Computed values

Crystal; Space group; Functional; Remark; Enthalpy of formation [eV atom⁻¹]; experiment
Fe2B2O5; P-1; BEEF-vdW; -; -1.7; -
B2 ScAu; -; vdW-DF3-opt2; -; -0.8; formation enthalpy -152 kJ/mol, or -0.789 eV/atom
cubic ScNi; Pm-3m; BEEF-vdW; -; -0.5; formation enthalpy -89.3 kJ/mol (give or take 0.024, by direct synthesis calorimetry)
niobium tin carbide MAX phase; -; rVV10; -; -0.4; -
tetragonal Nb5Si3 (pentaniobium trisilicide); I4/mcm; DFT (LDA); -; -0.7; formation enthalpy -516 kJ/mol (give or take 0.025, at 298 K)
halite (sodium chloride); -; BEEF-vdW, with its ensemble's spread; -; -2.0; formation enthalpy -411 kJ/mol (298 K, thermochemical table)
tetragonal LuAu2; I4/mmm; optB88-vdW; -; -0.9; -
zincblende beryllium sulfide; -; r²SCAN-L; -; -1.2; formation enthalpy -56 kcal/mol (zincblende, 298.15 K, solution calorimetry)
jadarite (NaLiHSiB3O8); -; DFT (r2SCAN); -; -2.5; -
Ta4AlC3; P63/mmc; r²SCAN-L; -; -0.6; -
HfRh3; Pm-3m; r²SCAN0; -; -1.0; -
CsGeI3; R3m; PBE0; -; -0.9; -
tetragonal PbBrF (lead fluorobromide); P4/nmm; B3LYP; it relaxed far from the starting structure; -1.8; -
Li3Al2; R-3m; DFT (r2SCAN); -; -0.2; -
Ba5In4Te4S7; Imm2; DFT-PBE; -; -1.3; -
monoclinic Rb2CO3 (rubidium carbonate); P21/c; r²SCAN+D4; -; -1.9; formation enthalpy -1136 kJ/mol (298 K)